{"compound": "Mg5Cd2O7", "space_group": "I4/mmm", "method": "SevenNet-0 (machine-learned potential)", "mean atomic volume [Å^3/atom]": 11.1}
{"compound": "Nb1 S8 W3", "space_group": "No. 8", "method": "rev-vdW-DF2", "mean atomic volume [Å^3/atom]": 18.0}
{"compound": "Ca1 O2 Zn1", "space_group": "No. 160", "method": "rigid-ion Morse (force field)", "mean atomic volume [Å^3/atom]": 14.9}
{"compound": "rock-salt TaC", "space_group": "No. 225", "method": "revPBE", "mean atomic volume [Å^3/atom]": 11.4, "expt.": "volume = 11.04 Å³/atom (diffraction)"}
{"compound": "Mo3 S8 Zr1", "space_group": "No. 187", "method": "GFN1-xTB (tight binding)", "remark": "doubtful: it relaxed to a cell whose proportions differ from the given one's by over 8%", "mean atomic volume [Å^3/atom]": 18.6}
{"compound": "δ-TaN", "space_group": "Fm-3m", "method": "DFT (r2SCAN)", "mean atomic volume [Å^3/atom]": 10.7, "expt.": "TaN (P6/mmm): volume = 11.31 Å³/atom (diffraction)"}
{"compound": "delta-AuSn", "method": "CHGNet 0.3.0 (machine-learned potential)", "mean atomic volume [Å^3/atom]": 24.0, "expt.": "volume = 22.35 Å³/atom (diffraction)"}
{"compound": "cubic Laves phase YIr2", "system": "-0.5% biaxial strain in the (001) plane", "method": "DFT (PBEsol)", "mean atomic volume [Å^3/atom]": 17.4, "expt.": "unstrained YIr2 (Fd-3m): volume = 17.58 Å³/atom (diffraction)"}